Calculated properties

crystal  space group  system  method  result  lab value
Ba₄Ru₃O₁₀  #64  transition: Néel  r2SCAN fit to orders  mean-field Néel temperature by the fit to orders 243 K; Curie-Weiss temperature by the fit to orders -48 K; magnon bandwidth by the fit to orders 74 meV  -
alpha-BFO  -  transition: Néel  r2SCAN+U fit to orders  mean-field Néel temperature by the fit to orders 785 K; Curie-Weiss temperature by the fit to orders -913 K; magnon bandwidth by the fit to orders 82 meV; magnon speed by the fit to orders 28.6 km/s  highest magnon energy 72.5 meV (at 5 K, by inelastic neutron scattering, on co-aligned single crystals)
Ba4La2Fe3GaO12F2  Pmma  transition: Néel  r2SCAN+U fit to orders  mean-field Néel temperature by the fit to orders 736 K; Curie-Weiss temperature by the fit to orders -793 K; magnon bandwidth by the fit to orders 95 meV  -